According to r2SCAN meta-GGA, NiCu2Hf [Pmn21] has a density of states within about 0.4 eV of the Fermi level of 0.491 states/eV per atom and an energy of mixing from HfNi3 and HfCu3 in the Pmmn structure of 1.138 meV/atom. At the HISS level, YMn2Ge2 [I4/mmm] shows a density of states within about 0.4 eV of the Fermi level of 0.224 states/eV per atom, a spin polarisation near the Fermi level of -27.48 % and a largest spin moment on one atom of 4.198 μB. In experiments on it, the ordered moment is 2.23 μB (for Mn, 2 K, neutron powder diffraction).